Calculated properties

formula	symmetry	case	method	remark	result	observed
NiAuIn2	Fm-3m	-	r2SCAN+rVV10	-	enthalpy of formation -0.03 eV atom⁻¹	-
LiTaO3(010) surface	Pnma	-	DFT (r2SCAN)	-	surface energy 0.70 J m⁻²	-
Sm3Au3Sb4(211) surface	I-43d	-	r2SCAN+rVV10	-	surface energy 1.18 J m⁻²	-
Na2Sb4O11	R-3c	-	DFT (r2SCAN)	-	crystallographic density Dx 5.87 g/cc; formation energy with respect to competing phases 17 meV/atom; cohesive energy Ec 4.21 eV atom⁻¹	-
Ta3Se2	I4/mmm	-	rev-vdW-DF2	-	average volume per atom 19.4 Å³ per atom	-
BaSrBi3	Pnna	-	r2SCAN+rVV10	-	crystallographic density Dx 7.70 g/cc; formation energy with respect to competing phases 7 meV/atom; cohesive energy Ec 3.26 eV atom⁻¹; density of states at the Fermi energy 0.27 per eV per atom	-
rhombohedral Ba2BiSbO6(10-14) surface	-	-	r2SCAN+rVV10	-	VBM depth below vacuum 5.50 eV	-
Ca2FeTeO6	P21/c	-	r2SCAN+U	-	maximum local magnetic moment 3.43 μ_B; μ0M 0.00 T; ferromagnetic stabilization energy relative to the lowest competing magnetic order -10 meV per magnetic atom	-
Ba2OTe	P4/nmm	-	DFT (r2SCAN)	-	average volume per atom 32.4 Å³ per atom	volume 31.49 Å³/atom (200 K, diffraction)
cubic SrTiO3	Pm-3m	-	DFT (r2SCAN)	-	average volume per atom 11.9 Å³ per atom	volume 11.91 Å³/atom (diffraction)
Ca6Pd5	I4/mmm	-	DFT (r2SCAN)	-	enthalpy of formation -0.62 eV atom⁻¹	-
Pd2Te	Pnma	He interstitial	DFT (r2SCAN)	with one Pd atom pushed out of its site	ΔV on adding one He atom 13.0 Å³	-
PbZr4Se8	R-3m	-	r2SCAN+rVV10	-	enthalpy of formation -1.41 eV atom⁻¹	-
CoSn	P63/mmc	-	DFT (r2SCAN)	the magnetic order is undecided	magnetic moment 0.00 μB/atom	-
LaSiTe3	P21/c	-	r2SCAN+rVV10	-	average volume per atom 32.2 Å³ per atom	-
rock salt SrO	Fm-3m	-	HSE06's gap, shifted by Allen-Heine-Cardona theory (r2SCAN) and a learned potential's expansion (of a structure that only it relaxed)	-	renormalised energy gap at 300 K based on r2SCAN phonons 4.40 eV	-
NaLaW2O8	I-4	-	HSE06+D3	-	enthalpy of formation -2.55 eV atom⁻¹	-
Rb2Bi3	Immm	-	r2SCAN+rVV10	-	enthalpy of formation -0.37 eV atom⁻¹	-
Pd6Ag3Ge(001) surface	P21/m	-	DFT (r2SCAN)	-	workfunction 4.36 eV	-
Ta3O6N(010) surface	Cm	against: GaAs	HSE06, as a correction to r2SCAN+rVV10	a learned potential puts a cut that couldn't be used 0.17 J/m² lower	E_vac − E_VBM (HSE06) 7.47 eV; EA (HSE06) 4.29 eV	-
Cd5TeSe4	I-4	-	DFT (r2SCAN)	-	ion-clamped dielectric constant (r²SCAN) 6.77	-
Y4BiIn3(AsO4)8	I-42m	-	B3LYP	-	average volume per atom 13.2 Å³ per atom	-
Sr2ZnUO6	P21/c	-	DFT-PBEsol	-	magnetic moment 0.00 μB/atom	-
In3Ga5O12	Ia-3d	Cu interstitial	the study of a defect (r2SCAN, against HSE06's band edges)	-	defect formation enthalpy at mid-gap EF under the growth conditions most favourable to the defect 1.23 eV; formation energy of interstitial Cu at mid-gap, referenced to elemental Cu 1.23 eV	-